{"formula": "BeSe7TeZn7", "sg": "P3m1", "xc": "PET-OMAD-S (machine-learned potential)", "volume [A^3/atom]": 22.4}
{"formula": "kesterite-type Cu2GeS4Zn", "case": "-3% uniaxial strain along [110]", "xc": "DFT (LDA)", "volume [A^3/atom]": 17.5}
{"formula": "rhenium oxide (ReO3)", "sg": "P6/mmm", "measured": "ReO3 (Pm-3m): volume 13.02 Å³/atom (diffraction)", "xc": "TM", "volume [A^3/atom]": 10.5}
{"formula": "La2AgAs2O", "sg": "C2/m", "xc": "SevenNet-0 (machine-learned potential)", "remark": "doubtful: it relaxed to a cell whose proportions differ from the given one's by over 8%", "volume [A^3/atom]": 23.2}